DFT results

We ran PBE on a thin film exposing the (001) face of Pt₂Ni₃Cu (~12 Å slab cut parallel to {101} of the tetragonal parent structure, with Pd occupying the outermost Ni sites) (remark: doubtful) and found that its density of states within about 0.2 eV of the Fermi level is 1.459 states/eV per atom.
We ran PBE on the (112̄0) surface of ZrMoN₂ (P6̄m2, hexagonal) (thickness t = 6.0 Å) and found that its density of states within about 0.2 eV of the Fermi level is 0.892 states/eV per atom.
We ran r2SCAN+D3(BJ)-ATM on Zn7InS8 (Cm) (close pair) (remark: doubtful) and found that its interaction energy of the pair (negative for attraction) is -0.589 eV.
We ran PET-OMAD-S (machine-learned potential) on Y3In2Al2GaN8 (Cm) (remark: doubtful: the cell and its end members may not have kept one structure) and found that its energy of mixing from Y3In2Al3N8 and Y3In2Ga3N8 in the Cm structure is 3.416 meV/atom.
When SnHf₂TiO₈ (P3m1, trigonal) is calculated with PBE, the volume is 28.4 Å³/atom.
When the (101̄0) surface of wurtzite GaP (thickness t = 6.6 Å) is calculated with PBEsol, the electron affinity is 3.89 eV. Experiment gives GaP (cubic, F-43m) an electron affinity of 4 eV.
We ran PBEsol on a neutral Al-on-Sb antisite in Al2PSb (P-4m2) (32-atom cell) (remark: doubtful: the moment doesn't fit the electron count, so bands are partly filled on this k-mesh) and found that its net spin moment of the cell is 1.556 μB and its largest spin moment on one atom is 0.141 μB.
When the (101̄0) surface of MnPdGe (P6̄2m, hexagonal) (thickness t = 16.3 Å) is calculated with PBEsol, the density of states within about 0.2 eV of the Fermi level is 0.422 states/eV per atom, the spin polarisation near the Fermi level is -27.09 % and the largest spin moment on one atom is 3.541 μB.
When N substituting for O (5-fold site) in BaSrTi2O6 (R3m) (16.7% N) is calculated with PBEsol, the lattice constant a is 5.613 Å, the lattice constant c is 13.73 Å, the mean distance from the doped site to its 2 nearest neighbours is 2.014 Å and the change in volume per atom is 1.364 %.
When NaLiGeTeO₆ (R3, rhombohedral) is calculated with rSCAN (remark: doubtful: it includes the strain energy of another functional's geometry), the energy of mixing from Na2GeTeO6 and Li2GeTeO6 in the R3 structure is 12.83 meV/atom.
When the Pb(Ga) defect in GaAlO₃ (R3̄, rhombohedral) (1 of 8 replaced) is calculated with PBE, the computed widest gap near the Fermi level is 2.042 eV and the computed gap between filled and empty levels is 0.000 eV. In the lab, GaAlO3 (alloy, R-3c) shows a band gap of 6.45 eV (film, XPS energy-loss onset).
When the neutral Oᵢ defect in CsFeS₂ (Imm2, orthorhombic) (32-atom supercell) is calculated with LDA, the net spin moment of the cell is 0.000 μB and the largest spin moment on one atom is 3.086 μB.